Computed values

[PBEsol] LiCaAgAl (F-43m), under 5 GPa (remark: without LO-TO splitting): highest zone-center phonon frequency = 343 cm⁻¹
[GFN1-xTB (tight binding)] zinc-blende gallium phosphide (F-43m), +2.4% isotropic strain within the (001) plane (remark: without LO-TO splitting): highest zone-center phonon frequency = 290 cm⁻¹ [observed: unstrained GaP (F-43m): highest zone-centre phonon = 366 cm⁻¹ (300 K, infrared reflectivity)]
[MACE-MPA-0 (machine-learned potential)] Sr3ZrTi2O9 (P4/mmm) (remark: without LO-TO splitting): highest zone-center phonon frequency = 801 cm⁻¹
[LDA] InGaSb₂ (P3m1) (remark: without LO-TO splitting): highest zone-center phonon frequency = 215 cm⁻¹
[PBE] SiGe (Pmma), +1% isotropic strain within the (001) plane (remark: without LO-TO splitting): highest zone-center phonon frequency = 460 cm⁻¹ [observed: Si0.5Ge0.5 (diamond-type random alloy, Fd-3m): highest zone-centre phonon = 490 cm⁻¹ (film, 300 K, Raman scattering)]
[LDA] ZnTe (P6422) (remark: without LO-TO splitting): highest zone-center phonon frequency = 208 cm⁻¹ [observed: ZnTe (F-43m): highest zone-centre phonon = 176.8 cm⁻¹ (inelastic neutron scattering at room temperature)]
[SevenNet-l3i5 (machine-learned potential)] Fe₂STe (P-6m2) (remark: doubtful: it relaxed to a cell whose proportions differ from the given one's by over 8%; without LO-TO splitting): highest zone-center phonon frequency = 335 cm⁻¹
[MACE-MPA-0 (machine-learned potential)] HfGeO₄ (hafnium germanate) (P-4m2) (remark: without LO-TO splitting): highest zone-center phonon frequency = 708 cm⁻¹
[PET-OMat-S (machine-learned potential)] WMoO₆ (P4/mmm) (remark: without LO-TO splitting): highest zone-center phonon frequency = 910 cm⁻¹
[PBEsol] NaLiS₂ (P3m1) (remark: without LO-TO splitting): highest zone-center phonon frequency = 456 cm⁻¹
[r2SCAN+D3(BJ)-ATM] Hf3Ge3N8 (Imm2) (remark: without LO-TO splitting): highest zone-center phonon frequency = 887 cm⁻¹
[MACE-MPA-0 (machine-learned potential)] ScGa3O6 (P-3m1) (remark: without LO-TO splitting): highest zone-center phonon frequency = 653 cm⁻¹
[PET-OMAD-S (machine-learned potential)] AlN, sheet (remark: without LO-TO splitting): highest zone-center phonon frequency = 866 cm⁻¹
[PBE] GaAlAsSb (P3m1) (remark: without LO-TO splitting): highest zone-center phonon frequency = 342 cm⁻¹
[PBE+D3(BJ)] WMoS2Se2 (P-6m2), -4.5% biaxial strain in the (0001) plane (remark: without LO-TO splitting): highest zone-center phonon frequency = 444 cm⁻¹
[SevenNet-0 (machine-learned potential)] NiAgCo₂ (P4mm) (remark: without LO-TO splitting): highest zone-center phonon frequency = 266 cm⁻¹
[PBE] TaWN₂ (Pmm2), +2% isotropic strain within the (010) plane (remark: without LO-TO splitting): highest zone-center phonon frequency = 556 cm⁻¹
[PBEsol+D3(BJ)] ZnH2O2, sheet (remark: without LO-TO splitting): highest zone-center phonon frequency = 3690 cm⁻¹
[r2SCAN] rock-salt scandium nitride (Fm-3m), -3% isotropic strain within the (001) plane (remark: without LO-TO splitting): highest zone-center phonon frequency = 399 cm⁻¹ [observed: ScN (Fm-3m): highest zone-centre phonon = 340.7 cm⁻¹ (film, spectroscopic ellipsometry)]
[PBE] zinc-blende aluminum antimonide (remark: without LO-TO splitting): highest zone-center phonon frequency = 304 cm⁻¹ [observed: highest zone-centre phonon = 319 cm⁻¹ (infrared reststrahlen reflectivity)]
[r2SCAN] Heusler TiFe2Sn (Fm-3m), -0.8% biaxial strain in the (001) plane (remark: without LO-TO splitting): highest zone-center phonon frequency = 285 cm⁻¹
[PET-OMAD-S (machine-learned potential)] ZnSiN₂ (zinc silicon nitride) (R3m), -2.25% axial strain in the [11-20] direction (remark: without LO-TO splitting): highest zone-center phonon frequency = 1001 cm⁻¹
[r2SCAN+D3(BJ)] W₂MoS₆ (P3m1), +3% isotropic strain within the (0001) plane (remark: without LO-TO splitting): highest zone-center phonon frequency = 459 cm⁻¹
[PET-MAD-S 1.6 (machine-learned potential)] ZrTa₂ (I4/mmm) (remark: without LO-TO splitting): highest zone-center phonon frequency = 143 cm⁻¹